At the DD-r²SCANH level, C substituting for O (next to 2 Zr) in Ruddlesden-Popper Ba2ZrO4 [I4/mmm] (1 in 20) (remark: doubtful: differences from other cells or methods may come from unequal k-meshes, smearings or other settings) shows a largest single-site spin moment (m<sub>max</sub>) of 1.208 μB.

According to PBEsol, Ru<sub>Cu</sub> in cuprite (Cu<sub>2</sub>O) (sublattice concentration 1/16) has an energy of substitution of 2.22 eV.

According to PBEsol, Al substituting for Cu in Ca2CuO3 [Immm] (1 in 5) has a D(E) averaged from about 0.4 eV below to about 0.4 eV above E<sub>F</sub> of 0.154 states/eV per atom.

According to HSE06, B<sub>C</sub> in C1 Mg1 N2 [I-42d, No. 122] (sublattice concentration 1/8) has a calculated max. energy gap near E<sub>F</sub> of 3.590 eV, a calculated gap between the highest occupied and lowest unoccupied levels of 1.575 eV, a net magnetic moment of the simulation cell (spin only) of 1 μB and a largest single-site spin moment (m<sub>max</sub>) of 0.274 μB.

At the rev-vdW-DF2 level, vacancy-ordered double perovskite Rb<sub>2</sub>SnCl<sub>6</sub> [Fm-3m, No. 225] shows a calculated E<sub>gap</sub> of 2.10 eV. Experiment gives Rb2SnCl6 (Fm-3m) an optical gap of 4.42 eV (powder, diffuse reflectance).

According to PET-OMat-S (machine-learned potential), an Ag1 Zn2 Zr1(110) slab [Fm-3m, No. 225] (11.3 Å thick film) has a surface formation energy of 1.18 J m⁻².

At the HISS level, Pd<sub>Rh</sub> in Mg1 Pt1 Rh2 [P4/mmm, No. 123] (sublattice concentration 1/16) shows a D(E) averaged from about 0.4 eV below to about 0.4 eV above E<sub>F</sub> of 0.432 states/eV per atom.

According to PBEsol, an Ag1 B1 O2(110) slab [I-42d, No. 122] (14.8 Å thick film) has a surface formation energy of 0.43 J m⁻².

At the HSE03 level, V<sub>Ba</sub><sup>0</sup> (4-fold site) in Ba4 In1 Mg1 [P4/mmm, No. 123] (supercell of 24 atoms) shows a D(E) averaged from about 0.4 eV below to about 0.4 eV above E<sub>F</sub> of 1.007 states/eV per atom.

At the PBEsol level, Pb substituting for Ir in Mo3Ir [Pm-3n] (12.5% Pb) shows a D(E) averaged from about 0.4 eV below to about 0.4 eV above E<sub>F</sub> of 1.011 states/eV per atom.

According to PBEsol, Lu2 O2 Se1 [P6<sub>3</sub>/mmc, No. 194] has a Debye temperature from elastic constants of 351.2 K.

According to PBEsol, Ca4 Ge3 Pt4 Si1 [R3, No. 146] has an E<sub>form</sub> of -0.88 eV/atom.

At the r²SCAN level, an Al6 Ir5(001) slab [Immm, No. 71] (19.0 Å thick film) (remark: doubtful: the k-mesh, or the interpolation on it, may be too coarse) shows an E<sub>vac</sub> − E<sub>F</sub> of 4.81 eV.

According to r²SCAN, the (100) surface of SrAg3Ga [I4mm] (9.4 Å film) (remark: doubtful) has a D(E) averaged from about 0.2 eV below to about 0.2 eV above E<sub>F</sub> of 0.356 states/eV per atom.

At the WC level, N1 Zr2 [I4<sub>1</sub>/amd, No. 141] shows a D(E) averaged from about 0.2 eV below to about 0.2 eV above E<sub>F</sub> of 0.417 states/eV per atom.

At the BEEF-vdW level, a Bi1 Pt2 Y2(100) slab [P4/mbm, No. 127] (11.8 Å thick film) shows an E<sub>vac</sub> − E<sub>F</sub> of 3.65 eV.